Simulation summary

## InLaSrSeS3 [Pmc2_1]
HSE06 results
calculated band gap: 1.94 eV

## Ir7Ho8Si [Pm-3m]
r2SCAN results
shear modulus of elasticity: 22 GPa
Young modulus: 62 GPa

## GaEu3O [Cmcm]
r2SCAN results
highest magnetic moment on any atom: 6.76 μB
saturation magnetisation μ_0M_s: 0.00 T
spin polarization ratio at the Fermi energy (absolute value): 0.00 %
FM stabilisation energy against the most favourable competing order: -11.1 meV per magnetic atom

## α-Zn2BaAs2
r2SCAN+rVV10 results
volume: 22.8 Å^3/atom
experimental value: volume = 23.19 Å³/atom (diffraction)

## Mg2SiSe4 [I-4]
HSE06 results
calculated direct band gap: 3.36 eV
calculated band gap with SOC: 3.22 eV

## SnCsCl3 [Pnma], (110) surface plane
r2SCAN+rVV10 results
γ_surf: 0.19 J/m²

## Ti3N4 [Cmmm], (201) surface plane
r2SCAN results
vacuum work function: 4.88 eV

## BeTe [Pnnm]
r2SCAN+rVV10 results
volume: 23.6 Å^3/atom

## Ni3Zr3Sb4 [I-43d], (110) surface plane
r2SCAN results
remark: on (110), nearest to Ni and Zr
r2SCAN NH3* dissociation barrier: 0.98 eV
r2SCAN saddle-point energy for NH3 dissociation: -0.45 eV
E_ads(dissociated NH3, adjacent fragments, r2SCAN): -1.45 eV

## GeSi2 [P-6m2]
r2SCAN results
compression modulus: 88 GPa

## CoYbSi [Pnma]
r2SCAN results
shear modulus of elasticity: 57 GPa
Young modulus: 140 GPa

## K2Ba3Zr2Nb14O23F2 [I4/mmm]
r2SCAN results
D_calc: 6.27 g/cm³
cohesive energy: 6.58 eV atom⁻¹
density of states at the Fermi level: 0.151 per eV per atom

## AlZnSbTe [R3m]
r2SCAN results
shear modulus of elasticity: 29 GPa
Young modulus: 73 GPa

## GaCa2SbO6 [R-3]
HSE06 results
calculated band gap: 4.25 eV

## CaB4O7 [Pnma]
r2SCAN results
shear modulus of elasticity: 118 GPa
Young modulus: 280 GPa

## Cu3PS4 [I-42m]
r2SCAN results
shear modulus of elasticity: 37 GPa
Young modulus: 98 GPa

## PdRbCsGe2 [P4_2/mcm], (100) surface plane
r2SCAN+rVV10 results
vacuum work function: 2.05 eV

## LiFeO2 [P63mc], (0001) surface
r2SCAN results
γ_surf: 0.90 J/m²

## ZnBe2N2 [R-3m]
r2SCAN results
compression modulus: 171 GPa

## Sn3B4O12 [R-3]
r2SCAN+rVV10 results
total magnetic moment per atom: 0.00 μ_B/atom

## AuAgF4 [Cmc2_1]
r2SCAN+rVV10 results
total magnetic moment per atom: 0.00 μ_B/atom

## NaBiTe2 [Fd-3m]
r2SCAN+rVV10 results
D_calc: 6.30 g/cm³
E_hull (compound itself excluded from the hull): -60 meV/atom
cohesive energy: 2.81 eV atom⁻¹

## Sr2YGa2S6F [P-421m]
HSE06 results
calculated band gap: 3.84 eV

## BaSrAsF [P-1]
r2SCAN results
compression modulus: 31 GPa